Simulation summary

monoclinic ScAsO3 (space group C2/c, #15)
functional: r²SCAN shifted to the HSE06 gap
refractive index along the b axis at 589 nm: 1.98
n (λ = 589 nm, E at 53° to a): 2.01
RI at 589 nm (36° from the c axis): 2.09

orthorhombic TeO2 (space group Pmc2_1, #26)
functional: r²SCAN+rVV10 shifted to the HSE06 gap
n (E ∥ a, λ = 589 nm): 2.31
refractive index along the b axis at 589 nm: 2.23
refractive index for 589 nm light polarised parallel to the c-axis: 2.16
expt.: TeO2 (P41212): refractive index 2.26 (in the basal plane); TeO2 (P43212): refractive index 2.3479 (single crystal, at 1060 nm, along c, 273 K, 0 °C value of a linear temperature fit)

triclinic Co(VO)2(PO4)2·4H2O (space group P-1, #2)
functional: r²SCAN+U shifted to the HSE06 gap
n (λ = 589 nm, E at 44° to a): 1.66
refractive index at 589 nm in a direction 44° from the b axis: 1.66
index of refraction at 589 nm for light polarized perpendicular to the ab-plane: 1.85

orthorhombic InBi2AgSe5 (space group Cmc2_1, #36)
functional: r²SCAN shifted to the HSE06 gap with spin–orbit coupling
n (E ∥ a, λ = 589 nm): 4.82
refractive index along the b axis at 589 nm: 4.66
refractive index for 589 nm light polarised parallel to the c-axis: 4.40

monoclinic ReRb3Br2F6 (space group C2/m, #12)
functional: r²SCAN shifted to the HSE06 gap
n (λ = 589 nm, E at 4° to a): 1.50
refractive index along the b axis at 589 nm: 1.52
refractive index at 589 nm nearly normal to the ab plane: 1.53

rhombohedral PuPaO4 (space group R-3m, #166)
functional: r²SCAN shifted to the HSE06 gap
ordinary refractive index at 589 nm: 2.97
refractive index for 589 nm light polarised parallel to the c-axis: 3.26

triclinic C7H8O2S (space group P-1, #2)
functional: r²SCAN+rVV10 shifted to the HSE06 gap
principal refractive index at 589 nm approximately along b*: 1.58
n (λ = 589 nm, E at 3° to a): 1.93
RI at 589 nm (24° from the c axis): 2.13

monoclinic Bi2TlAu2Rb3 (space group Pm, #6)
functional: r²SCAN+rVV10 shifted to the HSE06 gap
n (λ = 589 nm, E at 15° to a): 2.91
RI at 589 nm (37° from the c axis): 3.92
refractive index along the b axis at 589 nm: 4.36

tetragonal Cs2SiH5F (space group I4mm, #107)
functional: r²SCAN shifted to the HSE06 gap
ordinary refractive index at 589 nm: 1.70
refractive index for 589 nm light polarised parallel to the c-axis: 1.67

monoclinic PdFe2I8 (space group C2/m, #12)
functional: r²SCAN+U+rVV10 shifted to the HSE06 gap
RI at 589 nm (22° from the c axis): 3.08
refractive index along the b axis at 589 nm: 3.12
n (λ = 589 nm, E at 27° to a): 3.68

orthorhombic MgCs2S2 (space group Ibam, #72)
functional: r²SCAN+rVV10 shifted to the HSE06 gap
n (E ∥ a, λ = 589 nm): 1.95
refractive index along the b axis at 589 nm: 1.94
refractive index for 589 nm light polarised parallel to the c-axis: 1.96

monoclinic VKBr2F4 (space group C2/m, #12)
functional: r²SCAN+rVV10 shifted to the HSE06 gap
n (λ = 589 nm, E at 5° to a): 2.07
refractive index along the b axis at 589 nm: 1.72
refractive index at 589 nm nearly normal to the ab plane: 2.02

RbNa2Ag3Sb2 (space group R-3m)
functional: r²SCAN+rVV10 shifted to the HSE06 gap
ordinary refractive index at 589 nm: 4.25
refractive index for 589 nm light polarised parallel to the c-axis: 5.29

CaZnTeO5 (space group C2/c)
functional: r²SCAN shifted to the HSE06 gap
RI at 589 nm (9° from the c axis): 1.85
refractive index nearly perpendicular to (100) at a wavelength of 589 nm: 1.89
refractive index along the b axis at 589 nm: 1.89

rhombohedral MnCaSe2 (space group R-3m, #166)
functional: r²SCAN shifted to the HSE06 gap
ordinary refractive index at 589 nm: 2.58
refractive index for 589 nm light polarised parallel to the c-axis: 2.55

monoclinic WScN3 (space group P2_1/m, #11)
functional: r²SCAN shifted to the HSE06 gap
RI at 589 nm (9° from the c axis): 2.80
refractive index nearly perpendicular to (100) at a wavelength of 589 nm: 3.11
refractive index along the b axis at 589 nm: 3.24

CaGa2Se4 (space group Fddd)
functional: r²SCAN shifted to the HSE06 gap
n (E ∥ a, λ = 589 nm): 2.78
refractive index along the b axis at 589 nm: 2.58
refractive index for 589 nm light polarised parallel to the c-axis: 2.53

monoclinic NbP2NCl12 (space group C2/c, #15)
functional: r²SCAN+rVV10 shifted to the HSE06 gap
refractive index at 589 nm normal to the bc plane: 1.95
refractive index along the b axis at 589 nm: 1.98
refractive index for 589 nm light polarised parallel to the c-axis: 1.99

GeOSe (space group Cc)
functional: r²SCAN shifted to the HSE06 gap
RI at 589 nm (3° from the c axis): 2.01
refractive index along the b axis at 589 nm: 2.36
refractive index nearly perpendicular to (100) at a wavelength of 589 nm: 2.41

triclinic MnCaP2O7 (space group P-1, #2)
functional: r²SCAN+U shifted to the HSE06 gap
principal refractive index at 589 nm approximately along b*: 1.68
n (λ = 589 nm, E at 4° to a): 1.69
RI at 589 nm (9° from the c axis): 1.70

triclinic Hf2ON2 (space group P1, #1)
functional: r²SCAN shifted to the HSE06 gap
RI at 589 nm (38° from the c axis): 2.57
refractive index at 589 nm in a direction 20° from the b axis: 2.58
RI at 589 nm (52° from the c axis): 2.60

KCaDyCl6 (space group P-31c)
functional: r²SCAN+rVV10 shifted to the HSE06 gap
ordinary refractive index at 589 nm: 1.67
refractive index for 589 nm light polarised parallel to the c-axis: 1.65

triclinic C14H10N2O6V (space group P-1, #2)
functional: r²SCAN+rVV10 shifted to the HSE06 gap
n (λ = 589 nm, E at 34° to a): 1.56
refractive index at 589 nm in a direction 23° from the b axis: 1.90
RI at 589 nm (56° from the c axis): 2.08

Mg2ZnMnO4 (space group I-42m)
functional: r²SCAN+U shifted to the HSE06 gap
ordinary refractive index at 589 nm: 1.86
refractive index for 589 nm light polarised parallel to the c-axis: 1.85